Computed values

We ran DFT (PBEsol) on MnAsPO6 (P312) and found that its maximum spin magnetic moment on a single atom is 4.206 μB and its E_mix (ref. MnP2O6 and MnAs2O6, both P-31m) is 15.58 meV/atom.
When alpha-Sr2VO4 (I4/mmm) is calculated with HSE03, the maximum spin magnetic moment on a single atom is 0.811 μB.
We ran hybrid DFT (HSE06) on α-titanium(III) bromide and found that its maximum spin magnetic moment on a single atom is 0.858 μB.
We ran DFT (PBEsol) on a neutral Si-site vacancy (V_Si) (site 1 of 4) in monoclinic ordered Sn0.5Ge0.5Si2N4 (Pm) (28-atom simulation cell) (remark: doubtful) and found that its maximum spin magnetic moment on a single atom is 0.717 μB.
When rutile manganous fluoride (P42/mnm) is calculated with LAK, the maximum spin magnetic moment on a single atom is 4.605 μB. In experiments on MnF2 (P42/mnm), the ordered moment is 5 μB (rutile, for Mn).
When an Al-on-Ge substitution (Al_Ge) in rhombohedral caesium germanium bromide (R3m) (substitution level 1/7) is calculated with DFT (PBEsol), the maximum spin magnetic moment on a single atom is 0.139 μB.
We ran DFT (PBE) on a N-on-O substitution (N_O) in orthorhombic zirconium oxide (Ccce) (-3.6% (110) epitaxial strain, dopant fraction 1/16) (remark: doubtful) and found that its maximum spin magnetic moment on a single atom is 0.223 μB.
We ran vdW-DF2 on a two-dimensional crystal of ordered CrI2.5Br0.5 and found that its maximum spin magnetic moment on a single atom is 2.943 μB.
We ran DFT (PBE) on tetragonal KCoO2 (I-4) and found that its maximum spin magnetic moment on a single atom is 2.174 μB.
We ran optB88-vdW on rhombohedral BiFe2AlO6 (R3) and found that its maximum spin magnetic moment on a single atom is 3.678 μB.
We ran DFT (PBE) on an In-on-Si substitution (In_Si) (site 1 of 2) in tetragonal ordered Hf0.5Zr0.5SiO4 (I-4) (substitution level 1/4) and found that its maximum spin magnetic moment on a single atom is 0.089 μB.
When VNiSi (F-43m) is calculated with DFT (PBE), the maximum spin magnetic moment on a single atom is 0.744 μB.
When Sc2BiFeO6 (R3) is calculated with DFT (PBEsol), the maximum spin magnetic moment on a single atom is 3.932 μB.
When a two-dimensional crystal of TiVO4 is calculated with DFT (PBEsol), the maximum spin magnetic moment on a single atom is 0.919 μB.
We ran DFT (PBEsol) on rock-salt nickel monoxide (remark: doubtful) and found that its maximum spin magnetic moment on a single atom is 0.919 μB. In the lab, it shows an ordered moment of 1.8 μB (rock salt, for Ni, approximate).
We ran r²SCAN+rVV10 on the (11-20) facet of O3-type sodium thiochromite (3.5 Å thin film) and found that its maximum spin magnetic moment on a single atom is 2.726 μB.
When a W-on-In substitution (W_In) in rhombohedral ordered In0.5Ga0.5AlO3 (R3) (substitution level 1/4) is calculated with DFT (PBE) (remark: doubtful), the maximum spin magnetic moment on a single atom is 2.168 μB.
When rhombohedral TiIn3O6 (R3) is calculated with DFT (PBE), the maximum spin magnetic moment on a single atom is 0.246 μB and the E_mix (ref. In2O3 and Ti2O3, both R-3c) is 39.64 meV/atom.
When HfTiV2O8 (P1) is calculated with hybrid DFT (HSE06), the maximum spin magnetic moment on a single atom is 0.780 μB.
We ran B3LYP on monoclinic Ca2Ti2MnO8 (C2/m) and found that its maximum spin magnetic moment on a single atom is 2.556 μB.
We ran r²SCAN+D3(BJ) on the (110) facet of cubic Cs2MoTlF6 (Fm-3m) (6.8 Å thin film) and found that its maximum spin magnetic moment on a single atom is 1.642 μB.
We ran rev-vdW-DF2 on Cr2F3Cl3 (R3) and found that its maximum spin magnetic moment on a single atom is 2.838 μB.
When Cs4LiFeBr8 (P4/mmm) is calculated with WC (remark: doubtful: the moment doesn't fit the electron count, so bands are partly filled on this k-mesh), the maximum spin magnetic moment on a single atom is 2.668 μB.
When monoclinic nickel hexathiohypodiphosphate (C2/m) is calculated with DFT (LDA), the maximum spin magnetic moment on a single atom is 0.907 μB. In the lab, it shows an ordered moment of 1.05 μB (monoclinic layered honeycomb, for Ni, quoted from earlier experiment).
When the (110) facet of monoclinic Na2CoFeF6 (C2/m) (8.9 Å thin film) is calculated with DFT (PBE), the maximum spin magnetic moment on a single atom is 3.443 μB.
When a neutral Hg-site vacancy (V_Hg) in rhombohedral ordered Cd0.5Hg0.5Te (R3m) (28-atom simulation cell) is calculated with hybrid DFT (HSE06), the maximum spin magnetic moment on a single atom is 0.166 μB.
When cubic CoCu3 (Pm-3m) is calculated with TPSS, the maximum spin magnetic moment on a single atom is 1.537 μB.
When cubic Rb2CrF6 (Fm-3m) is calculated with DFT (PBEsol), the maximum spin magnetic moment on a single atom is 1.884 μB.
When KMnBi (P4/nmm) is calculated with DFT (r2SCAN), the maximum spin magnetic moment on a single atom is 4.276 μB. As measured, it has an ordered moment of 4.5 μB (for Mn, give or take 0.1, at 8.5 K, by neutron diffraction, on a powder).
We ran WC on rhombohedral InFe3O6 (R3) and found that its maximum spin magnetic moment on a single atom is 3.795 μB.
We ran DFT (PBE) on the (11-20) facet of hexagonal CaEu (P-6m2) (7.8 Å thin film) and found that its maximum spin magnetic moment on a single atom is 7.108 μB.
We ran DFT (PBEsol) on cubic manganese hexafluorozirconate (Fm-3m) and found that its maximum spin magnetic moment on a single atom is 4.571 μB.